With PET-OMat-S+D3(BJ) (machine-learned potential), we obtain for chalcopyrite magnesium silicon arsenide (-2% biaxial strain in the (110) plane) an average lattice thermal conductivity at 300 K of 8.010 W/m-K, a lattice thermal conductivity κ_⊥ (normal to c) at 300 K of 8.090 W/m-K, a c-axis phonon thermal conductivity κ_ph at T = 300 K of 7.850 W/m-K and an isotopically pure lattice thermal conductivity κ_pure at 300 K, averaged over x, y and z of 8.083 W/m-K.
Calculations on HfNiBi (space group F-43m) with r2SCAN yield an atomic volume of 20.0 A^3/atom.
With r2SCAN+D3(BJ), we obtain for CsBrF₂ (space group R-3m) (+0.75% biaxial strain in the (0001) plane) an E_strained − E_unstrained of -0.002 meV atom⁻¹ and an average in-plane normal stress (+ tensile, − compressive) of 0.264 GPa.
With PET-OMat-S+D3(BJ) (machine-learned potential), we obtain for tetradymite-type Bi₂Te₂Se (+1.5% uniaxial strain along [1-100]) an atomic volume of 31.8 A^3/atom.
With LDA, we obtain for MgWO4 (space group I41/a) an atomic volume of 10.4 A^3/atom. Measurements on MgWO4 (P2/c) find a volume of 11.00 Å³/atom (diffraction).
With optB86b-vdW, we obtain for Rb2ZnGeTe4 (space group I-42m) a computed direct band gap of 0.634 eV.
Calculations on Ga₄NAs₂Sb (space group I-42m) with r2SCAN yield an atomic volume of 20.4 A^3/atom.
Calculations on InAsO₂ (space group R-3m) with r2SCAN (remark: without LO-TO splitting) yield a highest phonon wavenumber at q = 0 (without LO–TO splitting) of 557 1/cm.
Calculations on In₂AgSn₂ (space group P3m1) with PET-OMat-S (machine-learned potential) (remark: doubtful: it relaxed to a cell whose proportions differ from the given one's by over 8%) yield a heat of formation of 0.04 eV per atom.
Calculations on GaAlN2 (space group P4/mmm) (-2% biaxial strain in the (100) plane) with rMS-RPBEl yield an E_strained − E_unstrained of 14.39 meV atom⁻¹ and an average in-plane normal stress (+ tensile, − compressive) of -13.20 GPa.
Calculations on Mg2CdHgSe4 (space group Pm) (on the lattice of Mg2CdHgTe4) with HSE06 (remark: without LO-TO splitting) yield a highest phonon wavenumber at q = 0 (without LO–TO splitting) of 276 1/cm.
With HSE06, we obtain for PdAu₂Sn₄ (space group R-3m) (+3% uniaxial strain along [0001]) an electronic DOS in a window of about ±0.2 eV centered on the Fermi energy of 0.366 states/eV per atom, an E_strained − E_unstrained of 4.805 meV atom⁻¹ and an axial stress under uniaxial loading (tensile positive) of 1.999 GPa.